{"compound": "Ga3AlO6", "space_group": "Cm", "system": "neutral O vacancy (site 4 of 6), 30-atom cell", "method": "PBE0@PBE", "calculated widest gap near the Fermi level [eV]": 3.820, "calculated gap between filled and empty levels [eV]": 3.820, "measured": "Al0.5Ga1.5O3 (alloy, monoclinic beta, C2/m): band gap = 5.15 eV (film, XPS energy loss onset)"}
{"compound": "rhombohedral LaYGeI₂", "space_group": "R3m", "system": "sheet, 1-layer-thick film", "method": "MACE-MPA-0+D3(BJ) (machine-learned potential)", "formation energy [eV per atom]": -1.41}
{"compound": "hexagonal NbSSe", "space_group": "P6₃mc", "system": "sheet, 1-layer-thick film", "method": "MS2", "density of states within about 0.2 eV of the Fermi level [states/eV per atom]": 0.882}
{"compound": "hexagonal Re₂C", "space_group": "P6₃/mmc", "system": "neutral V_{C}, 24-atom cell, C-rich growth conditions", "method": "PBEsol", "formation energy [eV]": 1.81}
{"compound": "PdAsSe", "space_group": "P213", "system": "(110) surface, 4.3 Å film", "method": "r2SCAN", "surface energy [J/m²]": 0.72}
{"compound": "orthorhombic Ca₂AgGe(0 1 0) slab", "space_group": "Amm2", "system": "film thickness 7.7 Å", "method": "PBEsol", "mean distance to the nearest neighbour [Å]": 2.812, "distance between the film's outermost nuclei [Å]": 5.997, "shortest distance between two atoms [Å]": 2.499}
{"compound": "GeSiO4", "space_group": "P21/c", "system": "neutral O vacancy (next to 1 Ge and 2 Si), 36-atom cell, from the pure elements", "method": "PBEsol", "formation energy [eV]": 5.37}
{"compound": "B2 cobalt aluminide(1 1 0) slab", "space_group": "Pm3̄m", "system": "film thickness 6.0 Å", "method": "PBEsol", "mean distance to the nearest neighbour [Å]": 2.415, "distance between the film's outermost nuclei [Å]": 4.147, "shortest distance between two atoms [Å]": 2.382}